Computed values

| compound | space group | case | method | result | measured |
|---|---|---|---|---|---|
| LiCdI3 | R3m, no. 160 | without spin polarization | r²SCAN+rVV10 | density 4.85 g/cm³; cohesive energy 2.39 eV/atom | - |
| K2BaI4 | Fd-3m, no. 227 | - | r2SCAN | density 3.12 g/cm³; energy above competing phases 107 meV/atom; cohesive energy 3.02 eV/atom | K2BaI4 (I-43d): density 4.12 g/cm³ (Eu-doped) |
| KMo2O6 | P4/mmm, no. 123 | - | r2SCAN | density 4.75 g/cm³; energy above competing phases 52 meV/atom; cohesive energy 5.39 eV/atom; states at Fermi level 0.17 per eV per atom | - |
| LaPd6Pb | Fm-3m, no. 225 | - | r2SCAN | energy of formation -0.55 eV per atom | - |
| Gd2PBr2 | P-3m1, no. 164 | - | r²SCAN+rVV10 | largest atomic moment 7.02 μB; magnetisation 0.00 T; size of the spin polarisation at Fermi level 0.0 %; lead of parallel spins over the best other order -10 meV per magnetic atom | - |
| Li3MgCo4O8 | R-3m | element: Co | PBEsol+U+V | mean U by linear response 8.02 eV; mean V to the ligands by linear response 0.95 eV; d share of the valence-band top by PBEsol+U+V 21 % | - |
| CeB2C2 | Pbam | - | PBE | density 5.54 g/cm³; energy above competing phases 61 meV/atom; cohesive energy 6.88 eV/atom; states at Fermi level 0.54 per eV per atom | - |
| NaBa2VO4(O2) | I4/mcm, no. 140 | - | r2SCAN | energy of formation -2.50 eV per atom | - |
| MnBe4Si | F-43m, no. 216 | - | r2SCAN | energy of formation -0.09 eV per atom | - |
| La2LuAlO6 | R-3, no. 148 | - | DD-r²SCANH with spin-orbit coupling | excess of the least direct gap over the band gap by DD-r2SCANH 0.03 eV | - |
| IrSi | P213 | - | r2SCAN | volume 13.2 Å³ per atom | IrSi (Pnma): volume 13.99 Å³/atom (diffraction) |
| Zr3Ta5V16 | P3m1, no. 156 | without spin polarization | r2SCAN | energy of formation -0.05 eV per atom | - |
| beta-USi2 | P6/mmm | - | r2SCAN | volume 18.4 Å³ per atom | volume 20.08 Å³/atom (diffraction) |
| CsLiSn2 | Fd-3m | - | r2SCAN | density 4.08 g/cm³; energy above competing phases 23 meV/atom; cohesive energy 2.56 eV/atom | - |
| Pb2(BF4)F3 | P3, no. 143 | - | PBE | energy of formation -2.57 eV per atom | - |
| Y2Ni2BiSb | Cm | - | r2SCAN | energy of formation -0.87 eV per atom | - |
| Cu3Zn2Ga3S8 | P222, no. 16 | - | HSE06 | calculated band gap 2.04 eV | - |
| FeBe2 | P-62m, no. 189 | - | PBE | energy of formation -0.14 eV per atom | - |
| ScMn3FePt5 | I41md | - | r2SCAN | density 13.66 g/cm³; energy above competing phases 104 meV/atom; cohesive energy 5.40 eV/atom; states at Fermi level 0.37 per eV per atom | - |
| PdSeS | Cm, no. 8 | - | r²SCAN+rVV10 | calculated band gap 0.00 eV | PdSeS (PdS2 type): band gap 0.65 eV |
| AlHfTaO6 | P-1, no. 2 | - | PBE | volume 11.2 Å³ per atom | - |
| NaNO3 | Ccc2, no. 37 | - | r2SCAN | net moment 0.00 μB per atom | - |
| SrCaNH | F-43m, no. 216 | - | PBE | volume 18.0 Å³ per atom | - |
| Cs2NiBr6 | Fm-3m, no. 225 | - | r2SCAN | density 4.39 g/cm³; energy above competing phases 49 meV/atom; cohesive energy 2.71 eV/atom | - |